Simulation summary

We ran r2SCAN on tetragonal LaMnPdGe$_2$ (I$\bar{4}$m2) and found that its magnetic moment per atom is 0.8 Bohr magnetons per atom.

When orthorhombic YCo$_3$ (Pmmn) is calculated with r2SCAN, the volume is 16 Å^3/atom. Experiment gives YCo3 (R-3m) a volume of 14.79 Å³/atom (diffraction).

When tetragonal Ni$_5$ZnAl$_2$ (I4/mmm) is calculated with r2SCAN, the ε″ (interband, 3 eV) is 7.6 and the ε″ (interband, 5 eV) is 10.

We ran r2SCAN on Sc8CTe4S3 (R-3m) and found that its ⟨ε$_2$^inter⟩ (800–2500 nm) is 17.